{"compound": "Zn₂TaMoO₆", "space_group": "P2₁/m, #11", "method": "r2SCAN+U", "remark": "without LO-TO splitting", "maximum zone-center phonon frequency (no LO-TO splitting) [cm-1]": 782}
{"compound": "InSbSe₃", "space_group": "Pnma, #62", "method": "r2SCAN+rVV10", "remark": "without LO-TO splitting", "maximum zone-center phonon frequency (no LO-TO splitting) [cm-1]": 223}
{"compound": "HfTe₂S₆", "space_group": "C2/m, #12", "method": "r2SCAN+rVV10", "remark": "has imaginary modes; without LO-TO splitting", "maximum zone-center phonon frequency (no LO-TO splitting) [cm-1]": 320}
{"compound": "graphite (C)", "space_group": "P63/mmc", "method": "r2SCAN+rVV10", "remark": "without LO-TO splitting", "maximum zone-center phonon frequency (no LO-TO splitting) [cm-1]": 1598, "experimental value": "highest zone-centre phonon = 1588 cm⁻¹ (hexagonal graphite, infrared spectroscopy)"}